At the GGA-PBEsol level, Ga3P2Si5 (Pmma, orthorhombic) shows a net magnetization of 0.00 μB per atom. According to r²SCAN+rVV10, Br2FTl (C2/m, monoclinic) has a density ρ of 5.43 g cm⁻³, an energy above the convex hull of competing phases of 43 meV per atom and a cohesive energy (E_coh) of 2.58 eV/atom. According to r²SCAN, Li2CuO2 (C2/m) has a heat of formation of -1.53 eV/atom. When Li2CuO2 (Immm) is measured, the formation enthalpy is -780.6 kJ/mol (powder, 298 K, HCl solution calorimetry at room temperature). At the r²SCAN level, PdCu4Al2 (R-3m) shows a bandwidth of hyperbolic dispersion of 0.00 eV, a C* (CIE L*C*h) of 40, a CIE L* of 84, a CIE a* of 11, a CIELAB b* of 39 and a minimum plasma energy over polarizations of 7.83 eV. According to r²SCAN, AuSnTh (P-6m2, hexagonal) has a net magnetization of 0.00 μB per atom. According to r²SCAN, K2Mn2AsP (P4mm) has a net magnetization of 0.00 μB per atom. According to r²SCAN+rVV10, CsI2K (Fm-3m, cubic) has a density ρ of 4.12 g cm⁻³, an energy above the convex hull of competing phases of 43 meV per atom and a cohesive energy (E_coh) of 2.86 eV/atom. At the r²SCAN+rVV10 level, ORbTl (C2/m, monoclinic) shows a largest Brillouin scattering figure of merit n⁷p²/ρv of 329.2 10⁻⁹ m² s/kg, a pressure dependence of the mean index of refraction d⟨n⟩/dP of 21.29 10⁻³ per GPa, a stress-optical constant C_max of 23.8 per TPa and a highest AO figure of merit for longitudinal acoustic waves of 29.29 10⁻¹⁵ s³/kg. According to HSE06, RaBaZnN2 (P4/nmm) has an assured electron density-of-states effective mass (HSE06) of 1.61 m_e, a hole Fermi surface complexity factor (HSE06) of 3.5, a m*_DOS,h (HSE06) of 2.19 m_e, a smallest principal hole effective mass (HSE06) of 0.64 m_e, a HSE06 hole effective mass along the heaviest direction of 13.43 m_e and a min[E_VB1(k) − E_VB2(k)] for the top two valence bands near the VBM (HSE06) of 0.00 eV. According to optB86b-vdW, Zr2HCl4 (Pm) has an average volume per atom of 18.9 Å³/atom. According to HSE06, silver tantalate (R-3c, rhombohedral) has a computed electronic band gap of 3.41 eV. At the r²SCAN+rVV10 level, AsIn3Se3 (Pmm2, orthorhombic) shows a density ρ of 5.33 g cm⁻³, an energy above the convex hull of competing phases of 19 meV per atom and a cohesive energy (E_coh) of 3.29 eV/atom.